First-principles data

At the DFT (LDA) level, AsRuO3 in No. 160 shows a volume per atom of 12.5 Å3/atom.
According to DFT-r2SCAN, Ga2AlSb3 in No. 8 (Imm2 order) has a volume per atom of 29.1 Å3/atom.
At the DFT-r2SCAN level, Ba2CaMoO6 in No. 225 shows a volume per atom of 14.8 Å3/atom. Measurements on it find a volume of 14.71 Å³/atom (diffraction).
According to SevenNet-l3i5 (machine-learned potential), Pd2BC2 in I4/mmm has a volume per atom of 11.0 Å3/atom.
At the DFT (LDA) level, ordered Ga0.5Al0.5P0.5Sb0.5 in No. 25 shows a volume per atom of 23.8 Å3/atom.
According to MACE-MPA-0+D3(BJ) (machine-learned potential), ordered In0.75Ga0.25Se0.5S0.5 in No. 160 has a volume per atom of 27.2 Å3/atom.
At the DFT-PBEsol level, Li2NbBiO6 in No. 146 (R3 order with 46% unlike pairs) shows a volume per atom of 11.8 Å3/atom.
According to DFT-r2SCAN, HgTe in No. 154 (-1% biaxial strain in the (0001) plane) has a volume per atom of 32.5 Å3/atom. In experiments on unstrained HgTe (F-43m), the volume is 33.50 Å³/atom (diffraction).
According to DFT-PBEsol, Rb2AgInCl6 double perovskite in Fm-3m (-0.5% biaxial strain in the (001) plane) has a volume per atom of 27.2 Å3/atom.
At the DFT-PBEsol level, ordered In0.8Ga0.2P in No. 44 (-1.5% uniaxial strain along [001]) shows a volume per atom of 24.1 Å3/atom.
According to GFN1-xTB (tight binding), ordered Sn0.375Si0.625 in No. 160 (+0.8% biaxial strain in the (0001) plane) has a volume per atom of 26.0 Å3/atom.
At the PET-OMat-S (machine-learned potential) level, MnFe2Ni3 in No. 123 shows a volume per atom of 11.3 Å3/atom.
At the MACE-MPA-0 (machine-learned potential) level, RuNiGe4 in No. 166 shows a volume per atom of 16.6 Å3/atom.
According to PET-OMAD-S (machine-learned potential), Na2PtO2 in No. 71 (+2.4% biaxial strain in the (001) plane) has a volume per atom of 14.0 Å3/atom. In experiments on unstrained Na2PtO2 (Immm), the volume is 13.71 Å³/atom (diffraction).
At the DFT-PBEsol level, rock-salt TiN in Fm-3m (+1% uniaxial strain along [001]) shows a volume per atom of 9.4 Å3/atom. As measured, unstrained TiN (Fm-3m) has a volume of 9.51 Å³/atom (diffraction).
At the r2SCAN+D3(BJ)-ATM level, tetragonal perovskite RbTaO3 shows a volume per atom of 13.2 Å3/atom. In experiments on RbTaO3 (C2/m), the volume is 16.53 Å³/atom (diffraction).
At the PET-OMat-S (machine-learned potential) level, Cr3AlB4 in No. 47 shows a volume per atom of 8.7 Å3/atom. In the lab, it shows a volume of 8.83 Å³/atom (diffraction).
According to DFT-r2SCAN, ordered Zn0.75Cd0.25S0.5Se0.25Te0.25 in No. 8 (+1% biaxial strain in the (001) plane) has a volume per atom of 24.2 Å3/atom.
At the DFT-PBE level, NiSi in No. 194 shows a volume per atom of 12.9 Å3/atom. Measurements on NiSi (Pnma) find a volume of 12.09 Å³/atom (diffraction).
According to DFT-PBEsol, ordered ZrNiGe0.5Si1.5 in No. 6 has a volume per atom of 15.0 Å3/atom.
According to DFT-PBEsol, SnGe2O6 in No. 21 has a volume per atom of 18.3 Å3/atom.
According to Tersoff (force field), ordered Ge0.25Si0.75 in No. 42 (-1% biaxial strain in the (100) plane) has a volume per atom of 21.6 Å3/atom.
At the DFT-PBEsol level, ordered Sc0.5Ga0.5N in No. 123 (+0.5% biaxial strain in the (100) plane) shows a volume per atom of 10.6 Å3/atom.
At the PBE+D3(BJ) level, TaWS4 in No. 187 shows a volume per atom of 18.1 Å3/atom.
According to DFT-PBEsol, LaVO2S in No. 123 (at 8 GPa) has a volume per atom of 13.4 Å3/atom.
At the DFT (LDA) level, PbGe2SeTe2 in No. 156 shows a volume per atom of 26.0 Å3/atom.
At the MACE-MPA-0 (machine-learned potential) level, KFe2As2 in No. 139 (-1.5% uniaxial strain along [110]) shows a volume per atom of 19.8 Å3/atom.
At the DFT-PBEsol level, Pb4Se3S in Pm-3m shows a volume per atom of 27.6 Å3/atom.
According to PET-OMat-S (machine-learned potential), cubic LaAlO3 in No. 221 has a volume per atom of 11.1 Å3/atom. As measured, it has a volume of 11.11 Å³/atom (diffraction).
According to DFT-PBEsol, Ni2In3 in P-3m1 has a volume per atom of 17.3 Å3/atom. In the lab, it shows a volume of 17.65 Å³/atom (diffraction).
At the PBE+D3(BJ) level, Au3In4Sn in P4mm shows a volume per atom of 21.9 Å3/atom.
At the CHGNet 0.3.0 (machine-learned potential) level, NbWTi2O8 in Immm (+1.5% uniaxial strain along [100]) shows a volume per atom of 11.6 Å3/atom.